Simulation summary

compound; symmetry; case; method; remark; result; experimental value
tetragonal CuO (copper oxide); #131; [110] axis strained uniaxially by +2%; r2SCAN meta-GGA; -; "DOS near EF (about ±0.2 eV) 0.554 states/eV per atom; average electron speed at the Fermi level 2.951 10⁵ m/s; elastic strain energy 0.260 meV atom⁻¹; uniaxial stress (+ tensile, − compressive) 0.401 GPa"; -
rhombohedral InGaNSb; #160; [0001] axis strained uniaxially by -2.4%; PBEsol+D3(BJ); -; DOS near EF (about ±0.2 eV) 0.197 states/eV per atom; -
tetragonal MnFe3PdNi3 intermetallic; #99; [110] axis strained uniaxially by +0.5%; DFT (PBE); -; "DOS near EF (about ±0.2 eV) 0.764 states/eV per atom; spin polarisation near the Fermi level -53.01 %; maximum atom-resolved spin moment 3.483 Bohr magnetons; elastic strain energy 0.115 meV atom⁻¹; uniaxial stress (+ tensile, − compressive) 0.613 GPa"; -
tetragonal ZrNbN2 (zirconium niobium nitride); #123; (001) plane strained biaxially by +0.5%; r²SCAN+rVV10; -; DOS near EF (about ±0.2 eV) 0.435 states/eV per atom; -
monoclinic CoPd3GeSi3; #6; -; LAK; -; DOS near EF (about ±0.2 eV) 0.289 states/eV per atom; -
tetragonal ordered Hf0.5Ti0.5N; #123; applied [100]–[001] shear of +1.2%; r2SCAN meta-GGA; -; "DOS near EF (about ±0.2 eV) 0.396 states/eV per atom; average electron speed at the Fermi level 7.598 10⁵ m/s; elastic strain energy 0.667 meV atom⁻¹; τ 1.733 GPa"; -
hexagonal MoVS4 (molybdenum vanadium sulfide); #187; [1-100] axis strained uniaxially by -2%; rev-vdW-DF2; -; "DOS near EF (about ±0.2 eV) 0.355 states/eV per atom; spin polarisation near the Fermi level -27.26 %; maximum atom-resolved spin moment 0.612 Bohr magnetons; elastic strain energy 4.298 meV atom⁻¹; uniaxial stress (+ tensile, − compressive) -3.843 GPa"; -
Sc2Ni2SnS; R3m; +2% biaxial strain in the (0001) plane, other dimensions held; DFT-LDA; doubtful; DOS near EF (about ±0.2 eV) 0.138 states/eV per atom; -
monoclinic VTi3Si2Ge2; #6; -; revPBE; -; DOS near EF (about ±0.2 eV) 0.532 states/eV per atom; -
hexagonal Nb4C2PS; #187; +2.4% (0001) biaxial strain, out-of-plane dimension fixed; DFT (PBE); -; "DOS near EF (about ±0.2 eV) 0.416 states/eV per atom; elastic strain energy 20.31 meV atom⁻¹; mean in-plane normal stress in the tension-positive convention 9.517 GPa"; -
monoclinic RhCoIr2 intermetallic; #12; -; DFT (PBEsol); not the ground state; "DOS near EF (about ±0.2 eV) 1.138 states/eV per atom; average electron speed at the Fermi level 3.970 10⁵ m/s; spin polarisation near the Fermi level -8.14 %; maximum atom-resolved spin moment 1.530 Bohr magnetons"; -
cubic GaGe (gallium germanide); #216; -; vdW-DF-cx; -; "DOS near EF (about ±0.2 eV) 0.599 states/eV per atom; average electron speed at the Fermi level 7.413 10⁵ m/s"; -
δ-NbN; -; -; r²SCAN+SOC; -; "DOS near EF (about ±0.2 eV) 0.433 states/eV per atom; average electron speed at the Fermi level 8.917 10⁵ m/s; G_VRH 127.5 GPa; Hill-averaged Young's modulus 338.2 GPa; elastic stiffness constant C11 678.1 GPa; elastic stiffness constant C12 148.2 GPa"; shear modulus 165 GPa (Voigt average of elastic constants measured by neutron scattering), Young's modulus 400 GPa (sound velocity), C11 608 GPa (295 K, neutron scattering), C12 134 GPa (295 K, neutron scattering)
orthorhombic Si4CGe3; #38; -; DFT (PBEsol); doubtful; DOS near EF (about ±0.2 eV) 0.134 states/eV per atom; -
tetragonal Ni5Cd4Ga intermetallic; #83; keeping the Ni5Zn4Ga lattice; DFT (PBEsol); -; DOS near EF (about ±0.2 eV) 0.503 states/eV per atom; -
rhombohedral InTe3 (indium telluride); #160; -; MS2; -; "DOS near EF (about ±0.2 eV) 0.610 states/eV per atom; average electron speed at the Fermi level 5.670 10⁵ m/s"; -